crystal & space group & case & theory & remark & volume per atom [A^3/atom] & experiment \\
\hline
ZnGeSe$_3$ & R$\bar{3}$, #148 & - & rVV10 & - & 23.7 & - \\
MgYAuGa & F$\bar{4}$3m, #216 & -1% uniaxial strain parallel to [110] & r2SCAN+SOC & - & 20.2 & - \\
ordered InSe$_{0.5}$S$_{0.5}$ & Cm, #8 & - & rev-vdW-DF2 & - & 25.5 & - \\
Al2SeS & Cm & - & PET-OMat-S+D3(BJ) (machine-learned potential) & - & 23.4 & - \\
post-perovskite CaPtO$_3$ & - & - & SevenNet-l3i5 (machine-learned potential) & - & 11.9 & volume = 11.40 Å³/atom (diffraction) \\
ZrTi$_2$Ru & P4mm, #99 & - & DFT-r2SCAN & - & 17.3 & - \\
CaNbOsGa & F$\bar{4}$3m, #216 & - & DFT-r2SCAN & - & 16.9 & - \\
La$_2$Sc$_3$P$_4$As & Imm2, #44 & - & MS0 & - & 23.0 & - \\
FrK$_3$Br$_4$ & Cmmm, #65 & - & DFT-r2SCAN & - & 40.2 & - \\
WPtCu & P4/nmm & -1% biaxial strain in the (110) plane & MACE-MPA-0 (machine-learned potential) & - & 14.6 & - \\
HfSe$_2$ & R$\bar{3}$m, #166 & -1.5% equibiaxial strain in (0001) & r2SCAN+D3(BJ) & - & 25.1 & - \\
Ga$_2$O$_3$ & R$\bar{3}$, #148 & - & r2SCAN-L & - & 10.2 & Ga2O3 (C2/m): volume = 10.44 Å³/atom (273 K, diffraction) \\
LuScIn$_4$S$_8$ & C2/m, #12 & -1% equibiaxial strain in (010) & HISS & - & 23.4 & - \\
YGaAl2N4 & Pmm2 & - & DFT-PBEsol & - & 12.3 & - \\
Ru & - & -1.5% uniaxial strain parallel to [11$\bar{2}$0] & EAM (force field) & - & 13.5 & unstrained Ru (P63/mmc): volume = 13.57 Å³/atom (diffraction) \\
MoNiAl$_2$ & Fm$\bar{3}$m, #225 & +2% equibiaxial strain in (001) & HSE03 & - & 13.7 & - \\
epsilon-Ag$_3$Sn & - & -2% equibiaxial strain in (001) & DFT-PBEsol & - & 17.9 & unstrained Ag3Sn (Pmmn): volume = 18.49 Å³/atom (diffraction) \\
ZnCd$_2$O$_3$ & Cc, #9 & - & DFT-PBEsol & - & 14.5 & - \\
Pb$_5$SnTe$_6$ & C2/m, #12 & +2.25% equibiaxial strain in (100) & PET-MAD-S 1.6 (machine-learned potential) & - & 35.3 & - \\
O & P4$_2$/mnm, #136 & - & rVV10 & doubtful: two programs disagree under rVV10 & 16.7 & - \\
HfMoNb2Ge2 & I4mm & - & PET-MAD-S 1.6 (machine-learned potential) & - & 17.2 & - \\
Mn$_6$Bi$_3$SeS$_2$ & C2/m, #12 & - & HSEsol & - & 21.2 & - \\
Cd$_2$ZnSe$_3$ & Imm2, #44 & - & Stillinger-Weber (force field) & - & 25.9 & - \\
Mg2AuN & R-3m & - & DFT-r2SCAN & - & 14.4 & - \\